First-principles data

We ran PET-OMat-S (machine-learned potential) on rhombohedral In2SrP2 [R-3m, rhombohedral] and found that its volume per atom is 26.9 Å^3/atom. When In2SrP2 (P63/mmc) is measured, the volume is 25.86 Å³/atom (90 K, diffraction). We ran DFT (r2SCAN) on hexagonal MnFrBr3 [P63/mmc, hexagonal] (remark: not the ground state) and found that its volume per atom is 34.3 Å^3/atom. When monoclinic Al2Ga2NP3 [C2, monoclinic] is calculated with DFT (r2SCAN), the volume per atom is 17.5 Å^3/atom. We ran PET-OMAD-S (machine-learned potential) on orthorhombic AlInBSb3 [Pmn21, orthorhombic] and found that its volume per atom is 26.3 Å^3/atom. When Cs2PbCl2At2 [I4/mmm] (at 1.5 GPa) is calculated with DFT (LDA), the volume per atom is 38.4 Å^3/atom. We ran DFT (r2SCAN) on cubic ordered MgS0.25Se0.75 [Pm-3m, cubic] (-1.5% uniaxial strain along [001]) and found that its volume per atom is 19.5 Å^3/atom. We ran r2SCAN+rVV10 on monoclinic WPbCa2O6 [C2/m, monoclinic] and found that its volume per atom is 14.1 Å^3/atom. When orthorhombic PdY [Cmcm, orthorhombic] (-1.2% uniaxial strain along [010]) is calculated with hybrid DFT (HSE06), the volume per atom is 22.4 Å^3/atom. We ran hybrid DFT (HSE06) on rhombohedral Ca2Sr6N4Se [R3m, rhombohedral] (+0.8% biaxial strain in the (0001) plane) and found that its volume per atom is 27.0 Å^3/atom. When orthorhombic ordered Ge0.5Sn0.5 [Pmma, orthorhombic] is calculated with MS0, the volume per atom is 28.8 Å^3/atom. We ran LDA+SOC on trigonal Cu2Mg2Sr3As4 [P-3m1, trigonal] and found that its volume per atom is 22.0 Å^3/atom. We ran MACE-MPA-0 (machine-learned potential) on cubic Pt7Zr [Fm-3m, cubic] and found that its volume per atom is 16.3 Å^3/atom. When trigonal HfLi2I6 [P-31m, trigonal] is calculated with r2SCAN+D3(BJ), the volume per atom is 34.1 Å^3/atom. When monoclinic ordered Mg0.5Zn0.5BeSeS [P2, monoclinic] is calculated with DFT (r2SCAN), the volume per atom is 19.1 Å^3/atom. When orthorhombic AgAu2 [Immm, orthorhombic] is calculated with PET-OMAD-S (machine-learned potential), the volume per atom is 16.8 Å^3/atom. When Al [P6/mmm] is calculated with DFT (LDA), the volume per atom is 16.4 Å^3/atom. Experimentally, Al (Fm-3m) has a volume of 16.60 Å³/atom (diffraction). When orthorhombic PdPt4W [Pmmm, orthorhombic] is calculated with r2SCAN+rVV10, the volume per atom is 15.0 Å^3/atom. When monoclinic zirconium germanate (ZrGeO4) [C2/m, monoclinic] is calculated with DFT (r2SCAN), the volume per atom is 13.0 Å^3/atom. Experiment gives ZrGeO4 (I41/a) a volume of 10.41 Å³/atom (diffraction). We ran DFT (LDA) on hexagonal InBa3N3 [P63/m, hexagonal] and found that its volume per atom is 22.8 Å^3/atom. When tetragonal AlTlS2 [I4/mcm, tetragonal] is calculated with PET-OMat-S (machine-learned potential), the volume per atom is 26.1 Å^3/atom. We ran rVV10 on orthorhombic Y4Se3SCl4 [Fmm2, orthorhombic] and found that its volume per atom is 28.3 Å^3/atom. We ran OFR2 on rhombohedral boron arsenide (BAs) [R-3m, rhombohedral] and found that its volume per atom is 13.9 Å^3/atom. Experimentally, BAs (F-43m) has a volume of 13.63 Å³/atom (diffraction). When half-Heusler lithium zinc phosphide is calculated with rSCAN, the volume per atom is 15.5 Å^3/atom. When it is measured, the volume is 16.08 Å³/atom (diffraction). We ran mBEEF on tetragonal KSe8 [I4/mmm, tetragonal] and found that its volume per atom is 37.3 Å^3/atom. When tetragonal Co2BaGeP [I4mm, tetragonal] is calculated with MACE-MPA-0 (machine-learned potential), the volume per atom is 19.4 Å^3/atom. When LuO3 [Cmcm] (+1% biaxial strain in the (001) plane) is calculated with DFT-PBEsol, the volume per atom is 11.2 Å^3/atom. When tetragonal AlIn2Zr [I-4m2, tetragonal] is calculated with hybrid DFT (HSE06), the volume per atom is 20.8 Å^3/atom. We ran HSEsol on orthorhombic iron platinum (FePt) [Pmma, orthorhombic] and found that its volume per atom is 13.9 Å^3/atom. Experimentally, FePt (P4/mmm) has a volume of 13.70 Å³/atom (diffraction). We ran MACE-MPA-0 (machine-learned potential) on tetragonal InRhIrTi [I-4m2, tetragonal] and found that its volume per atom is 15.9 Å^3/atom. We ran r2SCAN+D3(BJ)+SOC on tetragonal Zn2CuMg3 [P4/mmm, tetragonal] and found that its volume per atom is 16.1 Å^3/atom. We ran rVV10 on triclinic BiSb3P4Se4 [P1, triclinic] and found that its volume per atom is 29.1 Å^3/atom. When 6H-Ta2SrBa3O9 is calculated with r2SCAN+D3(BJ), the volume per atom is 16.3 Å^3/atom. In the lab, it shows a volume of 16.35 Å³/atom (diffraction).